Calculated properties

According to DFT-r2SCAN, In₄N₃Sb [P3m1] (cell parameters taken from In₄N₃As) (remark: without LO-TO splitting) has a highest zone-center phonon of 541 cm-1. According to DFT-PBEsol, wurtzite BP [P6₃mc] (+1.6% uniaxial deformation along [112̄0], cell otherwise fixed) (remark: without LO-TO splitting) has a highest zone-center phonon of 798 cm-1. As measured, unstrained BP (zinc blende, F-43m) has a highest zone-centre phonon of 794 cm⁻¹ (300 K, Raman scattering). According to PET-OMat-S (machine-learned potential), TiPSe [Immm] (cell parameters taken from ZrPSe) (remark: without LO-TO splitting) has a highest zone-center phonon of 402 cm-1. At the DFT-r2SCAN level, PbB2SnO6 [R-3] (+3% uniaxial strain along [0001], other dimensions held) (remark: without LO-TO splitting) shows a highest zone-center phonon of 1218 cm-1. According to PET-OMAD-S (machine-learned potential), W4Mo [Fmmm] (+0.8% uniaxial strain along [010]) (remark: without LO-TO splitting) has a highest zone-center phonon of 230 cm-1. At the DFT-HSE06 level, RhPd₂Sn [P4/mmm] (remark: without LO-TO splitting) shows a highest zone-center phonon of 217 cm-1. At the MACE-MPA-0 (machine-learned potential) level, HfPt₂Ni [P4/mmm] (remark: without LO-TO splitting) shows a highest zone-center phonon of 184 cm-1. According to DFT-PBEsol, ZrTiOSe [P6̄m2] (remark: without LO-TO splitting) has a highest zone-center phonon of 416 cm-1. At the DFT-r2SCAN level, CsRbSn2O3 [R-3m] (-1.6% biaxial strain in the (10-10) plane) (remark: without LO-TO splitting) shows a highest zone-center phonon of 702 cm-1. At the HISS level, ScPd₂Si₂ [I4/mmm] (remark: without LO-TO splitting) shows a highest zone-center phonon of 512 cm-1. At the SevenNet-l3i5 (machine-learned potential) level, SnGe₄Pb [Imm2] (3 GPa) (remark: without LO-TO splitting) shows a highest zone-center phonon of 241 cm-1. According to DFT-HSE06, NiB₄ [R3̄m] (remark: without LO-TO splitting) has a highest zone-center phonon of 986 cm-1. At the DFT-PBEsol level, HfNb3N4 [Pmmm] (remark: without LO-TO splitting) shows a highest zone-center phonon of 586 cm-1. At the PET-OMAD-S+D3(BJ) (machine-learned potential) level, ordered KCuSe₀.₂₅S₀.₇₅ [Imm2] (+2.4% equibiaxial strain in (010)) (remark: without LO-TO splitting) shows a highest zone-center phonon of 299 cm-1. According to DFT-HSE06, Zr3NiO [Cmcm] (+2% biaxial strain in the (001) plane) (remark: without LO-TO splitting) has a highest zone-center phonon of 404 cm-1. At the DFT-r2SCAN level, ordered Cd₀.₄Zn₀.₆S₀.₄Se₀.₆ [Imm2] (+1% equibiaxial strain in (001)) (remark: without LO-TO splitting) shows a highest zone-center phonon of 295 cm-1. At the DFT-HSE06 level, NiSiO3 [R-3] (-1.5% uniaxial strain along [0001]) (remark: without LO-TO splitting) shows a highest zone-center phonon of 812 cm-1. According to PET-OMat-S (machine-learned potential), ordered Ga₀.₂Al₀.₈As₀.₈Sb₀.₂ [I4̄m2] (remark: without LO-TO splitting) has a highest zone-center phonon of 369 cm-1. At the DFT-r2SCAN level, ordered TiPtNiIn₀.₅Al₀.₅ [P4̄m2] (remark: without LO-TO splitting) shows a highest zone-center phonon of 326 cm-1. At the DFT-r2SCAN level, Ni2In3 [P-3m1] (remark: without LO-TO splitting) shows a highest zone-center phonon of 211 cm-1. According to GFN1-xTB (tight binding), Ge₅Si₂C [Cmm2] (16 GPa) (remark: without LO-TO splitting) has a highest zone-center phonon of 634 cm-1. According to DFT-r2SCAN, Sr₂MnSO₆ [Fm3̄m] (remark: not the ground state; without LO-TO splitting) has a highest zone-center phonon of 723 cm-1. At the DFT-PBEsol level, LaPdAs [I41md] (remark: without LO-TO splitting) shows a highest zone-center phonon of 241 cm-1. According to DFT-HSE06, Tl₂BaCd₂O₄ [C2/m] (remark: without LO-TO splitting) has a highest zone-center phonon of 488 cm-1.